Simulation summary

## W2Ru5Ni in Amm2
PET-OMat-S (machine-learned potential) results
formation enthalpy: -0.08 eV atom⁻¹

## Ta6PdPt in Pm-3, +1.6% uniaxial deformation along [111]
PBEsol results
volume per atom: 17.0 Å3/atom

## Au2AgCu2In in P3m1
SevenNet-0 (machine-learned potential) results
minimum optical phonon frequency ω_min at the Γ point (imaginary modes negative): 30.63 cm⁻¹

## ScHfN in P-6m2, under 2.5 GPa
OFR2 results
volume per atom: 14.9 Å3/atom

## SbTl3 in Pm-3m
r2SCAN results
N(E) within ~0.4 eV of EF: 0.474 states/eV per atom
ω_max(Γ) of the simulation cell: 72.74 cm⁻¹

## Pb2MgZnTe4 in Pm
PBEsol results
effective mass of electrons: 0.46 m_0

## MgHgTe2 in Pmn2_1
HSE06 results
formation enthalpy: -0.65 eV atom⁻¹

## β-BaCu2S2, -0.75% uniaxial deformation along [110]
r2SCAN results
average transverse strain: 0.264 %

## Ca4Fe4P4CN3 in I4mm
SevenNet-l3i5 (machine-learned potential) results
volume per atom: 14.0 Å3/atom

## C6H23N3NiO7Se in P-1
HSE06 results
largest on-site spin moment: 1.732 μB

## trisodium hexafluoroaluminate in I4/mmm, under 10 GPa
MACE-MPA-0 (machine-learned potential) results
volume per atom: 12.6 Å3/atom
observed: Na3AlF6 (P21/c) at ambient pressure: volume 11.75 Å³/atom (diffraction)

## C8H8O2Te2 in P-1, under 3 GPa
rVV10 results
volume per atom: 10.0 Å3/atom

## Ag3POTe3 in Cm
HSE06 results
calculated bandgap: 0.89 eV

## Mn3FeZn2Al2 in Fmmm
WC results
N(E) within ~0.2 eV of EF: 0.564 states/eV per atom
near-EF spin polarization: -39.95 %
largest on-site spin moment: 2.572 μB

## CaLa2TiO6 in R-3, at the lattice parameters of CaLa2ZrO6
HSE06 results
⟨dNN⟩: 2.126 Å
Ti-site bond length averaged over the 6 nearest neighbours: 2.008 Å

## xenon in P6_3/mmc
rVV10 results
volume per atom: 54.2 Å3/atom

## In6N2P3Sb in Pm, (010) in-plane biaxial strain of +1%
HSE06 results
N(E) within ~0.4 eV of EF: 0.070 states/eV per atom

## AgPd4Sn in F-43m
rMS-RPBEl results
volume per atom: 17.1 Å3/atom

## sodium potassium niobate in Cm
PBEsol results
remark: without LO-TO splitting
highest phonon wavenumber at q = 0 (without LO–TO splitting): 880 cm⁻¹

## Rb5LiSbAs in R3m
PET-OMat-S (machine-learned potential) results
C44: 2.60 GPa
Poisson's ratio from the Hill-averaged bulk and shear moduli: 0.314
longitudinal sound velocity vl (polycrystalline): 2.379 km/s
vt (polycrystal): 1.239 km/s
θD from the mean sound velocity: 119.9 K

## MgLiP in P4/nmm
HSE12 results
C33: 122.0 GPa
C44: 62.16 GPa
Poisson's ratio from the Hill-averaged bulk and shear moduli: 0.184
longitudinal sound velocity vl (polycrystalline): 7.713 km/s
vt (polycrystal): 4.798 km/s
θD from the mean sound velocity: 628.3 K

## Ga4AlN2As3 in R3m, under 15 GPa
HSE06 results
N(E) within ~0.2 eV of EF: 0.048 states/eV per atom

## Ca3Y in P4/mmm
r2SCAN results
volume per atom: 40.4 Å3/atom

## Ba2Ag2TiSe4S in Cm, at the lattice parameters of Ba2Ag2ZrSe4S
PBEsol+DMFT results
largest lasting magnetic moment of any d shell in the paramagnetic regime: 0.121 μB
largest instantaneous d-shell magnetic moment: 1.449 μB
quasiparticle mass enhancement: 1.124

## Eu2MgZnAl6 in C222, (100) in-plane biaxial strain of +1.5%
HSE06 results
volume per atom: 22.5 Å3/atom

## PtNiSi in P4/nmm
r2SCAN results
lattice parameter a: 3.554 Å
cell length c: 6.008 Å
crystal density: 12.33 g/cc
⟨dNN⟩: 2.323 Å

## rock-salt SnS in Fm-3m, at 3 GPa
MACE-MPA-0 (machine-learned potential) results
volume per atom: 24.0 Å3/atom
observed: SnS (Fm-3m) at ambient pressure: volume 24.39 Å³/atom (diffraction)

## Cu2CdGeSe2Te2 in Fmm2, -0.8% uniaxial strain along [100]
r2SCAN results
calculated bandgap: 0.00 eV

## Ir3Au2 in R-3m
PET-OMat-S (machine-learned potential) results
minimum optical phonon frequency ω_min at the Γ point (imaginary modes negative): 36.14 cm⁻¹

## KReBr6 in R-3
PBEsol results
formation enthalpy: -0.76 eV atom⁻¹

## NbSBr2 in C2
rev-vdW-DF2 results
remark: doubtful
hole eff. mass (directional harmonic avg.): 7.228 m_0

## In2SnS4 in Cmcm
r2SCAN results
hole eff. mass (directional harmonic avg.): 0.376 m_0